| Compound | Symmetry | experiment | Functional | Result |
|---|---|---|---|---|
| glaserite-type K₃LuO₈V₂ | - | volume = 16.07 Å³/atom (293 K, diffraction) | PBE | volume 17 Å³ per atom |
| AcCl₆Lu | P4₂/m | - | r2SCAN+rVV10 | density 4.22 g/cm³; energy above competing phases 57 meV/atom; cohesive energy 4.77 eV/atom |
| WZr₃ | Pm3̄n | - | PBE | density 9.17 g/cm³; energy above competing phases 271 meV/atom; cohesive energy 6.53 eV/atom; states at Fermi level 1.49 per eV per atom |
| AuHfIrLi | F4̄3m | - | r2SCAN | energy of formation -0.6 eV per atom |
| Cl₈Sr₂Zr | P1̄ | - | r2SCAN+rVV10 | net moment 0.0 μB per atom |
| CoNiB | Fmmm | - | r2SCAN | bulk modulus 265 GPa |
| LiMgAuSn | F-43m | - | PBE | bulk modulus 61 GPa |
| Co₂LiO₃ | Immm | - | r2SCAN | net moment 0.0 μB per atom |
| manganese(IV) fluoride | I4/mmm | - | r2SCAN | net moment 0.0 μB per atom |
| AlGe₂Y₂ | Immm | - | r2SCAN | energy of formation -0.8 eV per atom |
| NaLi2TaO4 | Pmn21 | - | r2SCAN | energy of formation -2.6 eV per atom |
| Br₂Cs₂GeI₄ | Imm2 | - | r2SCAN | calculated least direct gap 0.12 eV |